| formula | space group | system | observed | functional | mean atomic volume [A^3/atom] |
|---|---|---|---|---|---|
| strontium orthoplumbate (Sr$_2$PbO$_4$) | #55 | - | volume 15.47 Å³/atom (diffraction) | RPBE | 17 |
| SrMnSbF | P4/nmm | - | - | r2SCAN | 22 |
| In$_2$Ga$_3$AlSb$_6$ | #156 | -0.5% (0001) biaxial strain | - | r2SCAN | 31 |
| Ge$_5$Si | #156 | under 1 GPa pressure | - | GFN1-xTB (tight binding) | 24 |